First-principles data

At the HSE06@PBE level, SnZrBa<sub>2</sub>O<sub>6</sub> (P4/mmm) shows a calculated bandgap of 5.39 eV. Experimentally, BaZr0.5Sn0.5O3 (alloy, Pm-3m) has a band gap of 4.2 eV (UV-vis diffuse reflectance at room temperature).
At the DFT-LDA level, InAgNi (P3m1) shows a calculated bandgap of 0.00 eV.